Hf2 Ni1 Si4 Ti1 (space group Pm) was studied in PBEsol, where its theoretical bandgap equals 0.00 eV.

Within LDA, an atomically thin sheet of Bi3 Sb1 Se6 is found to have an effective mass of electrons of 0.10 mₑ.

Within PBE, Mg1 Se2 Zn1 (space group P3m1) (+2.25% [0001] uniaxial strain, lateral dimensions fixed) is found to have a strain energy per atom of 2.623 meV atom⁻¹ and a σ (uniaxial, tension positive) of 1.874 GPa.

Within r2SCAN, TiWMoC2 (space group R3m) is found to have a volume of 11.7 Å³ per atom.

Bi1 Ge1 Sb3 Se7 (space group P3m1) was studied in rev-vdW-DF2, where its theoretical bandgap equals 0.00 eV.

Pt2 Si1 (space group P-62m) (at p = 5 GPa) was studied in PBE+rVV10L, where its electronic DOS in a window of about ±0.2 eV centered on the Fermi energy equals 0.212 states/eV per atom.

Within PBEsol, Ba2 H6 Pd1 (space group Cmce) is found to have a ΔH_f of -0.52 eV/atom.

Within PBE, Li1 O2 Sb1 (space group Pmma) ((001) in-plane biaxial strain of +3%) (remark: doubtful) is found to have a strain energy per atom of 13.03 meV atom⁻¹.

Within r2SCAN, C1 N3 Nb1 W3 (space group P3m1) (remark: doubtful: it includes the strain energy of another functional's geometry) is found to have a ΔH_f of -0.43 eV/atom.

Te2V2O9 (space group Fdd2) (-1.5% biaxial strain in the (001) plane) was studied in r2SCAN (remark: doubtful), where its hole effective mass m_h* harmonically averaged over directions equals 2.698 mₑ.

Within r2SCAN, ThOs2B2 (space group Fddd) is found to have a volume of 15.2 Å³ per atom.

Ti4WC5 (space group R-3m) (+0.8% biaxial strain in the (0001) plane) was studied in PBE, where its volume equals 10.3 Å³ per atom.

Within SevenNet-0 (machine-learned potential), Ga3 N4 Sc1 (space group Pm-3m) is found to have a G_H of 122.6 GPa, a Young's modulus (Voigt–Reuss–Hill average) of 310.5 GPa, a single-crystal elastic constant C11 of 348.6 GPa, a single-crystal elastic constant C12 of 158.2 GPa, a single-crystal elastic constant C44 of 145.1 GPa and a VRH Poisson's ratio of 0.267.

Within PBEsol0, Al2 As1 P1 (space group P3m1) is found to have a theoretical bandgap of 2.58 eV.

Within r2SCAN, C3 N1 Zr4 (space group Pm-3m) is found to have a ΔH_f of -1.34 eV/atom.

Measurements on PbZr0.5Ti0.5O3 (alloy, P4mm) find a refractive index of 2.54 (film, ellipsometry at 633 nm). Measurements on PbZr0.5Ti0.5O3 (perovskite, P4mm) find an electronic permittivity of 5.64 (film, spectroscopic ellipsometry). Within PBE, O6 Pb2 Ti1 Zr1 (space group Pmm2) (starting from the Pm structure) is found to have a lowest ω_opt(Γ) (< 0 if imaginary) of 45.21 cm-1, a mean clamped-ion dielectric constant of 6.145 and a static refractive index n(0) averaged over directions of 2.479.

Within r2SCAN, YAlGa2N4 (space group I-4) (+0.8% uniaxial strain along [001]) is found to have an effective mass of electrons of 0.26 mₑ.

Hg3 Li1 O2 (space group R-3m) was studied in PBEsol (remark: without LO-TO splitting), where its highest Γ-point phonon frequency equals 713 cm-1.

Within PET-MAD-S 1.6 (machine-learned potential), As1 Ga1 In1 Sb1 (space group Pmm2) is found to have a volume of 28.6 Å³ per atom.

Within PBE, Au2 In1 Sb3 (space group P3m1) is found to have a ΔH_f of 0.06 eV/atom.

Ga2 In1 Sb3 (space group P3m1) (at p = 1.5 GPa) was studied in PBEsol, where its volume equals 29.7 Å³ per atom.

Within rigid-ion Morse (force field), Ge1 O8 Si2 Sn1 (space group P2/m) is found to have a G_H of 125.5 GPa, a Young's modulus (Voigt–Reuss–Hill average) of 326.7 GPa, a highest zone-center phonon frequency of the computed cell of 997.2 cm-1 and an energy relative to the ordered Pmmm structure of 1.247 meV atom⁻¹.

ThPt2Si2 (space group I4/mmm) was studied in r2SCAN (remark: without LO-TO splitting), where its highest Γ-point phonon frequency equals 413 cm-1.

Within optB88-vdW, Ge3 Ru8 Si1 (space group P-6m2) (remark: doubtful: it includes the strain energy of another functional's geometry) is found to have a ΔH_f of 0.12 eV/atom.